rev-vdW-DF2 gives a sheet of SiSb2Te4 (R-3m) (2 layers) (remark: doubtful: the gap is so narrow that the bands may be inverted) a hole mass (harmonic mean over directions) of 0.184 m_e.

LDA predicts that WMoSe2Te2 (Cm) has a hole mass (harmonic mean over directions) of 1.775 m_e.

mBEEF predicts that As₅Ba₆H₆Mg₆P (#157) has a hole mass (harmonic mean over directions) of 0.681 m_e and an energy of mixing from BaMgAsH and BaMgPH in the P3m1 structure of 0.267 meV/atom.

SCAN predicts that Al₂MgSe₄ (#121) has a hole mass (harmonic mean over directions) of 1.059 m_e.

LAK gives Zn2HfSnO6 (P21/c) (remark: doubtful) a hole mass (harmonic mean over directions) of 1.621 m_e.

WC gives Al₂BaS₂Se₂ (#66) a hole mass (harmonic mean over directions) of 0.634 m_e.

LDA predicts that ordered YCd₀.₅Mg₀.₂₅Zn₀.₂₅AsO (#121) has a hole mass (harmonic mean over directions) of 0.377 m_e.

SCAN gives CdGeK₂SSe₃ (#8) a hole mass (harmonic mean over directions) of 0.931 m_e.

AK13 predicts that KLiTe (#129) (remark: doubtful) has a hole mass (harmonic mean over directions) of 1.253 m_e.

HSE06 gives LiLaO2 (P4/nmm) a hole mass (harmonic mean over directions) of 1.675 m_e.

PBEsol predicts that AgCs₅O₂Te (#123) (remark: doubtful) has a hole mass (harmonic mean over directions) of 1.568 m_e.

HISS predicts that CoMoO₆Te (#18) (remark: not the ground state) has a hole mass (harmonic mean over directions) of 4.044 m_e and a largest spin moment on one atom of 2.725 μB. Measurements on it find an ordered moment of 3.59 μB (for Co, 2 K, powder neutron diffraction).